Computed values

r2SCAN+rVV10 gives a (11-21) slab of MgSi4C4O (P3m1) (remark: may be polar) a surface energy of 3.2 J/m². r2SCAN gives a (210) slab of CoNiB2 (P2_1/m) (remark: on (210), N next to B, H to Co) a barrier to splitting gaseous NH3 in r2SCAN of 0.15 eV, a barrier to splitting adsorbed NH3 in r2SCAN of 1.14 eV and a transition-state energy for splitting NH3 in r2SCAN of 0.15 eV. r2SCAN gives a (0001) slab of Zn15Hf16GeO48 (R3) (remark: may be polar) a surface energy of 1.4 J/m². r2SCAN gives WRe2Ga3Si3 (Pmmn) a bulk modulus of 212 GPa. r2SCAN+rVV10 predicts that Sc2CrMo2O12 (Fmm2) has a shear modulus of 26 GPa and a Young's modulus of 61 GPa. r2SCAN+rVV10 gives CsBiO3 (Fd-3m) a shear modulus of 50 GPa and a Young's modulus of 128 GPa. HSE06+D3 gives Cs2LiGaAs2 (Ibam) a volume of 27 Å³ per atom. PBEsol predicts that Hf5Os6Ga2 (I4/mmm) has a density of 17.22 g/cm³, an energy above competing phases of -4 meV/atom and a states at Fermi level of 0.10 per eV per atom. r2SCAN predicts that SrCu9Al4 (R3c) has a shear modulus of 31 GPa and a Young's modulus of 86 GPa. r2SCAN gives a (10-1) slab of CsPd2Rh2O8 (C2/m) a surface energy of 1.0 J/m². r2SCAN+rVV10 gives K3Mo4Tc2Sb3Se3 (Amm2) a bulk modulus of 31 GPa. r2SCAN predicts that a (10-14) slab of HfTaC2 (R-3m) has an adsorption energy of H by r2SCAN of 0.10 eV, an adsorption energy of CH3 by r2SCAN of 1.06 eV and an adsorption energy of H less that of CH3 by r2SCAN of -0.96 eV. r2SCAN+U gives CoTi2O2(PO4)2 (P2_1/c) a density of 3.60 g/cm³ and an energy above competing phases of -14 meV/atom. the study of doping limits (r2SCAN, against HSE06's band edges) gives NaSiSe2 (P2/c) a p-type doping limit above the valence-band top of 1.14 eV, a n-type doping limit below the conduction-band bottom of 1.76 eV and a lower doping limit of 1.14 eV. r2SCAN+rVV10 predicts that a (001) slab of sodium metagallate (Pnma) has an ionization energy of 4.5 eV. r2SCAN predicts that Zr(CN2)2 (P4_2/mnm) has a volume of 17 Å³ per atom. r2SCAN gives BeGe2O5 (Pnnm) a volume of 10 Å³ per atom. r2SCAN gives the (111) surface of CeTh3O8 (Pm-3m) an ionization energy of 6.2 eV. r2SCAN gives Rh3GaSb (Pnma) a magnetic moment of 0.0 μB per atom. HSE06 (on a learned potential's structures, which DFT didn't relax again where its forces were small, with any size correction from that potential's own relaxations, and in HSE06's lattice) predicts that MgAl2O4 spinel (Fd-3m) (ion: Li, by: interstitial, directions: 1) has a migration barrier for interstitial Li along the easiest path, by HSE06 of 0.68 eV. derived from HSE06, and from the study of doping limits (r2SCAN+rVV10, against HSE06's band edges) gives Li4P2Se6 (C2/m) a span between the two doping limits of 0.95 eV. r2SCAN predicts that disilicon dinitride oxide (Ima2) has a magnetic moment of 0.0 μB per atom. r2SCAN gives a (10-10) slab of CoAl3 (P6_3/mmc) (ISPIN = 1) a surface energy of 1.5 J/m². r2SCAN predicts that Mn3FeCo4Sb2 (I4/mmm) has a shear modulus of 55 GPa and a Young's modulus of 143 GPa. r2SCAN+rVV10 gives Tl2MgS2 (C2/c) (ISPIN = 1) a computed least direct gap of 2.01 eV. r2SCAN predicts that Na2PtCuSn2 (P2_1/c) has a computed band gap of 0.0 eV. When FeAs2 (Pnnm) is measured, the volume is 15.23 Å³/atom (diffraction). r2SCAN gives loellingite iron diarsenide a volume of 15 Å³ per atom. r2SCAN+rVV10 predicts that V14Mo14O76Te (P1) has a volume of 13 Å³ per atom. r2SCAN gives Hf4Si3As5 (Pmm2) a volume of 18 Å³ per atom. r2SCAN+rVV10 gives La3Bi2Se3 (I4/mmm) a volume of 30 Å³ per atom. r2SCAN gives LiMnPd14S16 (Cm) (remark: the magnetic order is undecided) a magnetic moment of 0.1 μB per atom. r2SCAN+rVV10 predicts that CsMgScSe2S (P2/m) has a volume of 25 Å³ per atom.